DFT results

Crystal	Symmetry	measured	Method	Remark	Result
Ba₂ClO₃Sc	P4/nmm, tetragonal	-	GGA-PBEsol	-	C13 41.96 GPa; C33 94.59 GPa; C44 29.70 GPa; VRH Poisson's ratio 0.274; polycrystalline longitudinal sound velocity 4.873 km s⁻¹; isotropic aggregate VS 2.719 km s⁻¹
BiCsS₂	R3m, rhombohedral	-	GGA-PBEsol	-	C13 25.95 GPa; C33 76.45 GPa; C44 21.16 GPa; VRH Poisson's ratio 0.279; polycrystalline longitudinal sound velocity 3.457 km s⁻¹; isotropic aggregate VS 1.913 km s⁻¹
CHfOZr	P4/mmm, tetragonal	-	r²SCAN	-	C13 95.73 GPa; C33 568.1 GPa; C44 107.2 GPa; VRH Poisson's ratio 0.263; polycrystalline longitudinal sound velocity 6.454 km s⁻¹; isotropic aggregate VS 3.659 km s⁻¹
K₂NaNbSe₄	I-42m, tetragonal	-	GGA-PBEsol	-	C13 6.91 GPa; C33 41.41 GPa; C44 0.42 GPa; VRH Poisson's ratio 0.398
IrTe₂Tl	P-3m1, trigonal	-	GGA-PBEsol	-	C13 36.63 GPa; C33 70.83 GPa; C44 21.64 GPa; VRH Poisson's ratio 0.317; polycrystalline longitudinal sound velocity 2.950 km s⁻¹; isotropic aggregate VS 1.528 km s⁻¹
AuPt2Zn	P4/mmm	-	HSE	-	C13 169.3 GPa; C33 240.6 GPa; C44 76.82 GPa; VRH Poisson's ratio 0.367; polycrystalline longitudinal sound velocity 3.904 km s⁻¹; isotropic aggregate VS 1.788 km s⁻¹
InPt₂Sc	I-4m2, tetragonal	-	GGA-PBEsol	-	C13 123.4 GPa; C33 219.9 GPa; C44 54.48 GPa; direction-averaged Drude plasma frequency 4.678 eV; Drude ħω_p (ab-plane component) 5.086 eV; Drude ħω_p (c-axis component) 3.730 eV
α-Ti	P63/mmc	C13 = 66 GPa (experimental value quoted from Landolt-Börnstein), C33 = 180.7 GPa (α, hexagonal close-packed, single crystal, 298 K, adiabatic), C44 = 46.7 GPa (hexagonal, single crystal, 293 K), Poisson's ratio = 0.32 (polycrystal, 295 K), longitudinal speed of sound = 6070 m/s (298 K), transverse speed of sound = 3125 m/s (298 K)	r²SCAN	-	C13 75.98 GPa; C33 196.9 GPa; C44 51.97 GPa; VRH Poisson's ratio 0.305; polycrystalline longitudinal sound velocity 6.393 km s⁻¹; isotropic aggregate VS 3.387 km s⁻¹
Al₂N₄SnZn	I-4, tetragonal	-	GGA-PBEsol	-	C13 140.5 GPa; C33 240.3 GPa; C44 134.9 GPa; VRH Poisson's ratio 0.278; polycrystalline longitudinal sound velocity 7.595 km s⁻¹; isotropic aggregate VS 4.212 km s⁻¹
O₂SeSr₂TeZn₂	P3m1, trigonal	-	GGA-PBEsol	-	C13 32.58 GPa; C33 76.77 GPa; C44 25.82 GPa; VRH Poisson's ratio 0.289; polycrystalline longitudinal sound velocity 4.201 km s⁻¹; isotropic aggregate VS 2.287 km s⁻¹
GeNbTa	I4mm, tetragonal	-	GGA-PBEsol	-	C13 119.7 GPa; C33 375.9 GPa; C44 82.77 GPa; direction-averaged Drude plasma frequency 4.728 eV; Drude ħω_p (ab-plane component) 4.222 eV; Drude ħω_p (c-axis component) 5.606 eV
GdMn₃Ti₂	P4/mmm, tetragonal	-	GGA-PBEsol	not the ground state	C13 81.05 GPa; C33 200.5 GPa; C44 31.56 GPa; maximum local spin moment 6.949 Bohr magnetons; VRH Poisson's ratio 0.323; polycrystalline longitudinal sound velocity 4.849 km s⁻¹